ordered Zn₀.₅Hg₀.₅Se₀.₂₅S₀.₇₅ [#1] by DFT (PBEsol) (remark: doubtful) -> average electronic part of the relative permittivity 8.553, orientationally averaged refractive index in the long-wavelength limit 2.925
Ba1 Bi1 O6 Pd1 [#149] by WC -> DOS within ~0.2 eV of E_F 0.966 states/eV per atom
Ba1 Bi2 Hf1 [#166], -1% biaxial strain in the (0001) plane by DFT (PBEsol) -> DOS within ~0.2 eV of E_F 0.250 states/eV per atom, average Fermi velocity 6.137 10⁵ m/s, strain energy E_s 1.306 meV per atom, average in-plane stress (σ_xx + σ_yy)/2 (tensile > 0) -0.649 GPa
Cu2 Ni1 P4 Pt1 Sr4 [#44] by DFT (r2SCAN) -> theoretical E_gap 0.00 eV
Cu1 Nb1 Pt2 [#123] by DFT (PBEsol) -> lowest zone-centre optic mode frequency (negative when imaginary) 74.60 1/cm
Cs3AgTe [P63/m], -0.5% uniaxial strain along [0001] by DFT (r2SCAN) (remark: without LO-TO splitting) -> highest Γ-point phonon frequency 146 1/cm
Br4 O4 Sc3 V1 [#42], at 6 GPa by vdW-DF2 -> V/N 18.8 Å^3/atom
As1 Au2 Cu1 Se4 [#121] by DFT (PBEsol) -> elastic constant C33 85.55 GPa, elastic constant C44 20.88 GPa, frequency of the highest optical mode at Γ in the computed cell 204.4 1/cm, Poisson's ratio ν_H in the Hill approximation 0.417, aggregate compressional wave velocity V_P 3.403 km s⁻¹, polycrystalline shear wave velocity 1.286 km s⁻¹
Nb1 Ti1 Zn6 Zr4 [#139] by rVV10 -> DOS within ~0.4 eV of E_F 0.701 states/eV per atom
Sr3Ca3SiS8 [R-3m] by r2SCAN+rVV10 -> theoretical smallest valence-to-conduction band gap at the same k-point 1.436 eV
Br5 Ca2 Cd1 I1 [#8], +2.4% uniaxial strain along [010] by r2SCAN+D3(BJ) -> strain energy E_s 2.069 meV per atom, uniaxial stress σ (positive in tension) 0.848 GPa
P1 Pb1 Ta1 [#129] by hybrid DFT (HSE06) -> V/N 19.9 Å^3/atom
Sc2InAlC [P4/mmm] by DFT (LDA) -> V/N 16.1 Å^3/atom
Ba1 F6 Si1 [#166], +3% uniaxial strain along [0001] by r2SCAN+SOC -> strain energy E_s 3.947 meV per atom, uniaxial stress σ (positive in tension) 3.034 GPa
ordered Ta₀.₅Nb₀.₅Mo₄ [#65], +1% biaxial strain in the (001) plane by DFT (LDA) (remark: doubtful) -> DOS within ~0.2 eV of E_F 0.514 states/eV per atom
Nb1 Zr2 [#63] by HSEsol -> DOS within ~0.4 eV of E_F 0.868 states/eV per atom
I3 In2 Na1 [#71] by WC -> theoretical E_gap 1.51 eV
Ga2 Ir3 Zr2 [#166] by r2SCAN+rVV10+SOC -> DOS within ~0.2 eV of E_F 0.261 states/eV per atom
Mg2 O4 Si1 [#36], at 15 GPa by DFT (r2SCAN) (remark: without LO-TO splitting) -> highest Γ-point phonon frequency 958 1/cm [observed: Mg2 O4 Si1 (spinel, Fd-3m) at ambient pressure: highest zone-centre phonon = 837 cm⁻¹ (powder, micro-Raman)]
ordered YSc₀.₅In₀.₅N₂ [#65], -2.4% biaxial strain in the (001) plane by PBE0 -> theoretical E_gap 2.52 eV
ZnCd3Se2Te2 [Cmm2] by DFT (r2SCAN) (remark: without LO-TO splitting) -> highest Γ-point phonon frequency 180 1/cm
At1 Bi1 S1 [#11] by DFT (LDA) -> theoretical E_gap 1.12 eV
Al5 N2 P3 [#160], -2.4% uniaxial strain along [11-20] by DFT (r2SCAN) -> cell length c 44.46 angstrom, mass density 2.665 g/cm3, ⟨d_NN⟩ 2.076 angstrom, smallest first-neighbour distance of nitrogen 1.893 angstrom, largest N–ligand distance in the first coordination shell 2.157 angstrom, strain averaged over the two transverse directions 0.597 %
ordered Cs₀.₅Na₀.₅SnSb [#164] by vdW-DF3-opt2 -> V/N 34.6 Å^3/atom